First-principles data

| Crystal | Symmetry | System | Method | Remark | Result | measured |
|---|---|---|---|---|---|---|
| orthorhombic AlAsO4 | Cmcm, orthorhombic | - | HSE06 hybrid DFT | - | volume 10.6 Å³/atom | AlAsO4 (P3121): volume 13.63 Å³/atom (293 K, diffraction) |
| tetragonal TaNb6 | I4/mmm, tetragonal | ε_biax = +0.8% in the (001) plane | HSE06 hybrid DFT | - | computed band gap 0.00 eV | - |
| cubic GeSiO3 | Pm-3m, cubic | cell parameters taken from GeTiO3 | r2SCAN meta-GGA | doubtful: two programs disagree under PBEsol | refractive index at 589 nm 2.718 | - |
| Nb4InSnC2 | P-6m2 | - | PET-OMAD-S (machine-learned potential) | - | formation energy -0.51 eV/atom | - |
| 4BS (Pb5SO8) | - | (001)-plane biaxial strain: +2%, cell clamped out of plane | PET-OMAD-S (machine-learned potential) | - | energy relative to the unstrained cell 2.621 meV/atom; mean in-plane stress, positive in tension 1.050 GPa | - |
| tetragonal RaCrS2 | P4/nmm, tetragonal | (001)-plane biaxial strain: +4.5%, cell clamped out of plane | DFT-LDA | - | density of states within about 0.2 eV of the Fermi level 0.208 states/eV per atom; spin polarisation near the Fermi level 78.12 %; largest spin moment on one atom 3.251 μB; magnetocrystalline anisotropy (positive for an easy axis) 0.107 meV/atom; magnetocrystalline anisotropy per volume (positive for an easy axis) 0.680 MJ/m³; orbital moment of the most magnetic element -0.022 μB | - |
| hexagonal CrIr3 | P63/mmc, hexagonal | - | DFT-LDA | - | density of states within about 0.2 eV of the Fermi level 0.806 states/eV per atom; largest spin moment on one atom 0.000 μB; spin polarisation near the Fermi level 14.41 % | - |
| triclinic C13H12N2O2 | P-1, triclinic | ε_biax = +0.8% in the (001) plane | HSE06+D3 | - | volume 9.5 Å³/atom | unstrained C13H12N2O2 (P-1): volume 10.06 Å³/atom (298 K, diffraction) |